1. Rh2CaGe2 [I4/mmm, tetragonal]: r²SCAN mean atomic volume 18 Å³/atom
2. Ag6Zn5In [Cmmm]: r²SCAN mean atomic volume 16 Å³/atom
3. Ga3CrSc2 [P63/mmc, hexagonal]: r²SCAN mean atomic volume 17 Å³/atom
4. K2TbErSe4 [P2/m]: r²SCAN+rVV10 mean atomic volume 28 Å³/atom
5. Ti4W2Ge5 [Ibam]: r²SCAN mean atomic volume 16 Å³/atom
6. Pd21Mg2P6 [Fm-3m, cubic]: r²SCAN mean atomic volume 15 Å³/atom
7. HoP5O14 [C2/c]: r²SCAN mean atomic volume 13 Å³/atom [experiment: volume = 12.77 Å³/atom (diffraction)]
8. Al2Nb3TiC2 [P3m1, trigonal]: r²SCAN mean atomic volume 14 Å³/atom
9. Nb2CS2 [R-3m]: r²SCAN+rVV10 mean atomic volume 16 Å³/atom [experiment: volume = 15.76 Å³/atom (diffraction)]
10. CuAl2Se4 [I-42m]: r²SCAN mean atomic volume 23 Å³/atom
11. IrLaSb [P-62m, hexagonal]: r²SCAN mean atomic volume 23 Å³/atom
12. Nb2Ca2O7 [P-1, triclinic]: r²SCAN mean atomic volume 15 Å³/atom [experiment: Nb2Ca2O7 (Pna21): volume = 12.73 Å³/atom (293 K, diffraction)]
13. Y6SiAs2Se3 [C2/m, monoclinic]: r²SCAN mean atomic volume 25 Å³/atom
14. Sn4Te3Se [Cmmm]: r²SCAN+rVV10 mean atomic volume 30 Å³/atom
15. CrHgCl2 [C2/m, monoclinic]: r²SCAN+U+rVV10 mean atomic volume 25 Å³/atom
16. MoAgK2Br6 [R-3m, rhombohedral]: r²SCAN+U+rVV10 mean atomic volume 31 Å³/atom